Relaxed structures from a DFT study of InGaZnO4 (R3m) with Sb on 11.1% of the Ga sites (1.4×10²¹ cm⁻³); crystal with Ga and Zn in separate layers, periodic array of neutral dopants, at the undoped r2SCAN lattice

They can include metastable forms, forms that only their symmetry keeps from distorting, and reference structures, such as a clean host or a free molecule. Many lattices were held, and may come from another functional.

A doped cell (8 Ga, 9 In, 36 O, 1 Sb and 9 Zn atoms), relaxed in r2SCAN on the undoped crystal's lattice:
63
Lattice="-4.966 8.6013 0 9.932 0 0 4.966 -0.9557 -8.5883" pbc="T T T"
Zn 6.688 1.87 -8.551
Zn 4.976 4.734 -8.563
Zn 3.26 7.606 -8.54
O 8.199 6.734 -8.159
O 11.635 1.001 -8.054
O 9.882 3.908 -8.074
O 4.964 6.636 -8.052
O 1.542 6.682 -8.076
O 4.992 0.947 -8.02
O 8.355 0.927 -8.033
O 3.289 3.818 -8.037
O 6.653 3.802 -8.016
O 10.291 -0.202 -6.073
Ga 8.545 0.81 -6.08
Ga 5.009 0.99 -6.057
Ga 11.52 1.128 -6.059
O 3.329 1.919 -6.088
O 6.695 1.863 -6.084
O 9.94 2.175 -6.077
Ga 3.305 3.816 -6.059
Ga 6.62 3.761 -6.062
Ga 9.903 3.969 -6.067
O 1.655 4.781 -6.09
O 4.962 4.752 -6.093
O 8.245 4.894 -6.088
Ga 1.51 6.645 -6.064
Ga 4.788 6.668 -6.064
Sb 7.968 6.866 -6.077
O 3.085 7.515 -6.102
O -0.121 7.622 -6.092
O 4.967 0.937 -4.116
O 8.325 0.933 -4.145
O 1.729 0.971 -4.09
O 3.293 3.82 -4.108
O 6.65 3.825 -4.127
O -0.032 3.908 -4.084
O 4.987 6.627 -4.107
O 1.554 6.68 -4.09
O -1.673 6.701 -4.016
In 6.649 1.903 -3.109
In 9.953 1.933 -3.095
In 3.292 7.632 -3.114
In 3.328 1.917 -3.002
In 1.637 4.779 -3.019
In 4.965 4.759 -3.049
In 8.272 4.771 -2.957
In -0.011 7.652 -2.956
In 6.587 7.665 -2.969
O 6.63 0.026 -2.015
O 9.895 0.017 -2.027
O 8.29 2.836 -1.996
O 1.653 2.868 -1.954
O 4.999 2.867 -1.988
O 3.294 5.749 -2.025
O 6.605 5.723 -1.975
O 3.299 0.004 -1.931
O -0.005 5.73 -1.927
Zn 9.893 0.034 -0.083
Zn 6.481 0.096 -0.079
Zn 3.275 5.75 -0.085
Zn -1.615 2.868 -0.027
Zn 4.99 2.929 0
Zn 6.608 5.735 -0.015
